DFT results

Compound, Space group, Case, Method, Atomic volume [A^3/atom], experiment
tetragonal Lu2NBi, P4/nmm, at p = 2 GPa, PET-OMat-S (machine-learned potential), 21.6, -
tetragonal Sr2NiWO6, I4/m, -2% uniaxial strain parallel to [001], CHGNet 0.3.0 (machine-learned potential), 12.7, unstrained Sr2NiWO6 (I4/m): volume = 12.22 Å³/atom (diffraction)
monoclinic MoOBr2, C2/m, -, rev-vdW-DF2, 21.5, -
trigonal SiC, P3m1, -, PET-OMat-S (machine-learned potential), 10.9, SiC (R3m): volume = 10.36 Å³/atom (diffraction)
C5H4N2O3Se2, P-1, -, HSE06+D3, 12.1, -
ScCr2AlO6, R3, +1.6% uniaxial strain along [0001], GGA-PBEsol, 9.8, -
tetragonal Ba2Pt3CuSn4, P-4m2, at p = 0.5 GPa, HSE, 23.9, -
orthorhombic TiNbW2Al12, Pmmm, +1.5% uniaxial strain parallel to [100], PET-OMAD-S (machine-learned potential), 15.3, -
ScTlSe2O8, P-3m1, -, r²SCAN, 17.2, -
orthorhombic FeRu3Al12, Amm2, -, GGA-PBEsol, 16.7, -
monoclinic Ru2Co3Ni, Pm, -, GGA-PBEsol, 11.4, -
monoclinic Au4AgSn, C2/m, -, PET-MAD-S 1.6 (machine-learned potential), 18.6, -
trigonal FeAu3C6N6, P-31m, -, GGA-PBEsol, 15.6, -
cubic TaCuAgAl, F-43m, -, GGA-PBEsol, 15.2, -
B2 PdAl, Pm-3m, +0.8% biaxial strain in the (001) plane, PET-OMAD-S (machine-learned potential), 14.1, -
SiO2, I41/amd, -, CHGNet 0.3.0 (machine-learned potential), 8.7, SiO2 (P3221): volume = 13.03 Å³/atom (diffraction)